Cu₄I₃Cl (space group P4̄3m) was studied in GFN1-xTB (tight binding), where its atomic volume equals 27.4 Å3/atom.

Within r²SCAN+SOC, Nb₂TaVGe₂ (space group Immm) is found to have an atomic volume of 16.2 Å3/atom.

As measured, ZrSiO4 (I41/amd) has a volume of 10.86 Å³/atom (diffraction). zirconium silicate (ZrSiO₄) (space group R3̄m) was studied in DFT (PBEsol), where its atomic volume equals 9.3 Å3/atom.

Within vdW-DF2, Hf₅Pd (space group Cmmm) is found to have an atomic volume of 22.1 Å3/atom.

In experiments on Mo (Im-3m), the volume is 15.58 Å³/atom (diffraction). Within DFT (r2SCAN), omega-molybdenum is found to have an atomic volume of 16.0 Å3/atom.

Within r²SCAN+D3(BJ), C₂₀H₁₂I₂N₄O₄ (space group Cc) is found to have an atomic volume of 11.5 Å3/atom.

C8H2F4O4 (space group C2/m) (at 4.5 GPa) was studied in HSE06+D3, where its atomic volume equals 9.8 Å3/atom.

SiCP₂ (space group P2₁) was studied in DFT (PBEsol), where its atomic volume equals 13.9 Å3/atom.